DFT results

Compound; Space group; Case; Functional; Theoretical widest gap in the density of states around E_F [eV]; Theoretical HOMO-LUMO gap [eV]; measured
Ge9Si; Cm, no. 8; neutral antisite Si on the Ge sublattice (site 5 of 9), simulation box of 30 atoms; DFT (LDA); 0.231; 0.231; -
WMoSe4; C2/m; -; hybrid DFT (HSE06); 1.274; 1.274; Mo0.5W0.5Se2 (monolayer, P63/mmc): optical gap = 1.63 eV (monolayer, 12 K, photoluminescence)
BiSb3Se3Te3; Cm, no. 8; -; HSE06@PBE; 0.354; 0.354; -
Ga3AsN2; Cmc21, no. 36; neutral Ga self-interstitial, simulation box of 36 atoms; DFT (PBEsol); 0.672; 0.000; -